| formula | space group | theory | remark | result | experimental value |
|---|---|---|---|---|---|
| CuPuO2(OH)4·2H2O | P1, #1 | r2SCAN+rVV10 | - | formation energy -1.37 eV/atom | - |
| Li2AuCl3 | R-3m, #166 | r2SCAN+D4 | - | density 4.52 g/cm³; energy above competing phases 17 meV/atom | - |
| BaSm2O4 | Pnma | r2SCAN+rVV10 | 4f moments left out | net magnetic moment 0.00 μB/atom | - |
| AgInTe2 | Pna21 | r2SCAN+rVV10 | - | volume 33.5 Å³/atom | AgInTe2 (I-42d): volume 33.02 Å³/atom (diffraction) |
| Li2AlBO4 | I-4 | HSE | - | theoretical least direct gap 8.21 eV | - |
| charge-ordered BaYCo2O5 | - | r²SCAN | - | density 6.25 g/cm³; energy above competing phases 19 meV/atom; cohesive energy 5.67 eV/atom | - |
| B2 ZrRu | Pm-3m, #221 | r²SCAN | - | formation energy -0.72 eV/atom | formation enthalpy -137 kJ/mol (calorimetry) |
| RbPuO3 | I4/mcm, #140 | r²SCAN | - | bulk modulus 87 GPa | - |
| Sc2VIr5B2 | P4/mbm | r²SCAN | - | formation energy -0.86 eV/atom | - |
| V2OBr2 | I4/mmm, #139 | r2SCAN+rVV10 | - | density 4.70 g/cm³; energy above competing phases 190 meV/atom; cohesive energy 4.63 eV/atom | - |
| CsS3 | P-1, #2 | r2SCAN+rVV10 | - | net magnetic moment 0.00 μB/atom | - |
| NiMnCl4 | P21212, #18 | r2SCAN+U | - | net magnetic moment 0.00 μB/atom | - |
| Ti2Mo | I4/mmm, #139 | r²SCAN | - | density 6.42 g/cm³; cohesive energy 5.04 eV/atom; states at Fermi level 1.216 per eV per atom | - |
| barium tellurite | P21/m, #11 | PBE0 | - | theoretical least direct gap 4.61 eV; density 5.52 g/cm³; energy above competing phases -31 meV/atom | smallest direct gap 3.8 eV (powder, diffuse reflectance) |
| AcThTaO6 | Cmc21, #36 | r²SCAN | - | net magnetic moment 0.00 μB/atom | - |
| Ti2MnFeCo4 | P4/mmm, #123 | r²SCAN | - | formation energy -0.35 eV/atom | - |
| Fe3IrP8 | P2/m, #10 | r²SCAN | - | formation energy -0.48 eV/atom | - |
| MnSeS | F-43m, #216 | r2SCAN+rVV10 | - | largest atomic moment 3.05 μB; magnetisation 0.00 T; lead of parallel spins over the best other order -19 meV per magnetic atom | - |
| U3O6F | C2/m, #12 | PET-OMat, harmonic, on a structure that the potential relaxed and DFT didn't | - | lowest optical phonon at Γ (negative if imaginary) by a learned potential 75 cm⁻¹; highest phonon at Γ without the LO shift by a learned potential 496 cm⁻¹; lowest phonon among the waves that double the cell (negative if imaginary) by a learned potential 46 cm⁻¹; most imaginary phonon (negative, or 0 if there is none) by a learned potential 0 cm⁻¹; top of the phonon spectrum by a learned potential 537 cm⁻¹; mean phonon frequency by a learned potential 272 cm⁻¹ | - |
| Ce2MgB6C3 | P6/mmm, #191 | r²SCAN | - | density 5.15 g/cm³; energy above competing phases 12 meV/atom; cohesive energy 6.29 eV/atom; states at Fermi level 0.34 per eV per atom | - |
| ordered Hf0.5Zr1.5O3Te | P4mm, #99 | r2SCAN+rVV10 | - | theoretical band gap 1.00 eV | - |
| orthorhombic SrPbO3 | Pnma | r²SCAN | - | electronic permittivity by r2SCAN 5.72 | - |
| Sc2CuP2 | P63/mmc, #194 | GGA-PBE | - | density 4.27 g/cm³; energy above competing phases 26 meV/atom; cohesive energy 4.94 eV/atom; states at Fermi level 0.37 per eV per atom | - |
| SrCu4As2 | R-3m, #166 | r²SCAN | - | density 6.93 g/cm³; energy above competing phases 28 meV/atom; cohesive energy 3.71 eV/atom; states at Fermi level 0.21 per eV per atom | - |